First-principles data

At the r2SCAN level, orthorhombic Zr6NbPd5 [Immm] shows an average Bader volume of Zr of 15.0 Å3, an average Bader volume of Nb of 21.5 Å3 and an average Bader volume of Pd of 22.7 Å3.

According to r²SCAN+U, monoclinic Li3MnSbO6 [C2] has an E_hull of 46 meV atom⁻¹, a theoretical density of 4.46 g/cc and a heat of formation with spin-orbit effects included of -2.032 eV per atom.

According to r2SCAN, tetragonal Pd (palladium) [I4/mmm] has an interband part of Im ε(ω) at a photon energy of 0.5 eV of 40, an interband part of Im ε(ω) at a photon energy of 0.75 eV of 35, an interband part of Im ε(ω) at a photon energy of 1 eV of 31, an interband part of Im ε(ω) at a photon energy of 1.25 eV of 27, an interband part of Im ε(ω) at a photon energy of 1.5 eV of 22 and an interband part of Im ε(ω) at a photon energy of 2 eV of 13.

At the r2SCAN level, monoclinic NbO2 (niobium(IV) oxide) [P21/c] shows a bulk modulus B of 229 GPa. As measured, NbO2 (tetragonal, I41/a) has a bulk modulus of 234.19 GPa (296 K, isothermal, Hill average from single-crystal constants, ultrasonic pulse).

At the r2SCAN level, monoclinic NiCuAu4 [C2/m] shows a resistivity–mean free path product along the worst axis of 12.4 ×10⁻¹⁶ Ω m² and a spin polarization of the current of 44 %.

At the r2SCAN level, rhombohedral Cr3N2 [R-3c] shows an average Bader volume of Cr of 10.0 Å3 and an average Bader volume of N of 9.6 Å3.

According to r2SCAN, cubic Yb4Rh7Sb6 [Im-3m] has a mean atomic volume of 19.5 Å³/atom. As measured, Yb4Rh7Sb6 (Im-3m) has a volume of 19.05 Å³/atom (293 K, diffraction).

At the r²SCAN+rVV10 level, KScGe2Cl8 [P-1] shows a CBM effective mass of 2.80 m₀.

At the r2SCAN level, orthorhombic Ni3VSe2S2 [Cmm2] shows an EFG Vzz (V) of 0.69 ×10²¹ V/m², an asymmetry parameter η of the V EFG tensor of 0.73, an abs(CQ) for V of 0.869 MHz, a highest nuclear quadrupole resonance frequency of vanadium of 0.176 MHz, an EFG Vzz (Se) of -10.4 ×10²¹ V/m² and an asymmetry parameter η of the Se EFG tensor of 0.02.

According to r2SCAN, Nb4InSnC2 [P-6m2] has an EFG Vzz (In) of -21.2 ×10²¹ V/m², an asymmetry parameter η of the In EFG tensor of 0.00, an abs(CQ) for In of 395 MHz, a highest nuclear quadrupole resonance frequency of indium of 65.8 MHz, an EFG Vzz (Sn) of -25.4 ×10²¹ V/m² and an asymmetry parameter η of the Sn EFG tensor of 0.00.

At the r2SCAN level, orthorhombic BaRh2Sn2 [Fddd] shows an energy width ΔE of the hyperbolic window of 0.00 eV and an average interband dielectric loss factor ε″ over the 800–2500 nm band of 25.

According to r²SCAN+U, monoclinic Li4AlCr3O8 [P2/m] has a Bader partial charge averaged over Li sites of 0.90 e, a Bader partial charge averaged over Al sites of 2.58 e, a Bader partial charge averaged over Cr sites of 1.81 e and a Bader partial charge averaged over O sites of -1.45 e.

According to r²SCAN+SOC, KTlTiF6 [P312] has a spin-splitting energy ΔE (VB) of 0.00 meV and a conduction-band spin splitting of 13 meV.

At the r²SCAN+rVV10 level, monoclinic C13H12O4 [P21] shows an average Bader volume of C of 9.5 Å3, an average Bader volume of H of 6.0 Å3 and an average Bader volume of O of 15.0 Å3.

According to r2SCAN, rhombohedral Y2Ru3Pd [R-3m] has a Bader partial charge averaged over Y sites of 1.63 e, a Bader partial charge averaged over Ru sites of -0.77 e and a Bader partial charge averaged over Pd sites of -0.96 e.

At the r2SCAN level, Mn5Pt6Ga [Immm] shows a mean atomic volume of 14.7 Å³/atom.

According to HSE06, triclinic TcCl2F5 [P-1] has a calculated bandgap of 1.00 eV.

According to r2SCAN, La8PtIn2 [C2/m] has a Bader partial charge averaged over La sites of 0.73 e, a Bader partial charge averaged over Pt sites of -2.33 e and a Bader partial charge averaged over In sites of -1.75 e.

At the r²SCAN+SOC level, rhombohedral K2CdZnCl6 [R-3] shows a spin-splitting energy ΔE (VB) of 0.00 meV, a linear spin-splitting coefficient for holes of 0.00 eV Å, a conduction-band spin splitting of 0.00 meV and a conduction-band spin-splitting coefficient α of 0.00 eV Å.

According to r2SCAN, orthorhombic Hf3TaN [Pmn21] has an absorption cross section per unit volume of a small sphere in water from 400 to 700 nm of 14 μm²/μm³ and an absorption cross section per unit volume of a small sphere in water from 700 to 1350 nm of 4.7 μm²/μm³.

According to r2SCAN, monoclinic AgPdO(AsO4) [C2/c] has a plasma frequency of 0.34 eV, an RMS Fermi velocity of 0.84 ×10⁵ m/s, a ρ·λ of 399 ×10⁻¹⁶ Ω m², a smallest intraband plasma frequency of 0.25 eV, a Drude plasma energy (maximum over directions) of 0.42 eV and a ρ0λ along the best axis of 258 ×10⁻¹⁶ Ω m².

At the r2SCAN level, Hf4VFe5 [P4/mmm] shows an absorption cross section per unit volume of a small sphere in water from 400 to 700 nm of 12 μm²/μm³ and an absorption cross section per unit volume of a small sphere in water from 700 to 1350 nm of 5.4 μm²/μm³.

At the r2SCAN level, TaPd6Cu [P4/mmm] shows an EFG Vzz (Ta) of -7.88 ×10²¹ V/m², an asymmetry parameter η of the Ta EFG tensor of 0.00, an abs(CQ) for Ta of 604 MHz, a highest nuclear quadrupole resonance frequency of tantalum of 129 MHz, an EFG Vzz (Cu) of 0.70 ×10²¹ V/m² and an asymmetry parameter η of the Cu EFG tensor of 0.00.

According to r²SCAN+rVV10, CuGa6Sb7Te8Cl24 [P-1] has an average Bader volume of Cu of 16.6 Å3, an average Bader volume of Ga of 10.9 Å3, an average Bader volume of Sb of 27.1 Å3, an average Bader volume of Te of 38.3 Å3 and an average Bader volume of Cl of 32.3 Å3.